DFT results

formula  space group  case  lab value  method  remark  incompressibility [GPa]
orthorhombic Cu6 Pd2 Ru1  Immm  -  -  PET-OMat-S (machine-learned potential)  -  165
tetragonal Au3 Nb1 Zn2  P4/mmm  -  -  PET-OMat-S (machine-learned potential)  -  127
tetragonal Co1 Ir1 Si4  P4/mmm  -  -  PET-OMat-S (machine-learned potential)  -  168
trigonal B1 Br1 O3 Pb2  P321  -  -  HSE06  -  31
tetragonal Ir5 Sn2  P4/mmm  -  -  r2SCAN  -  209
orthorhombic Co1 Fe4 Mn2 Ni5  Pmm2  -  -  PET-OMat-S (machine-learned potential)  -  127
monoclinic Mg2 N4 Ta1 V1  P2/m  -  -  SevenNet-0 (machine-learned potential)  -  196
monoclinic Al1 As3 B1 Ga1  Cm  -  -  r2SCAN  -  89
cubic Hf1 Pd3  Pm-3m  -  -  BEEF-vdW  -  168
Ti2AlC MAX phase  -  -  bulk modulus = 144 GPa (polycrystal, ultrasonic speeds of sound)  PET-OMat-S (machine-learned potential)  -  135
tetragonal C1 Cl6 Se1 Sr6  P4/mmm  on the lattice of Sr6CTeCl6  -  r2SCAN  -  28
BaCa3O4  Pm-3m  on the lattice of SrCa3O4  -  r2SCAN  doubtful: two programs disagree under PBEsol  141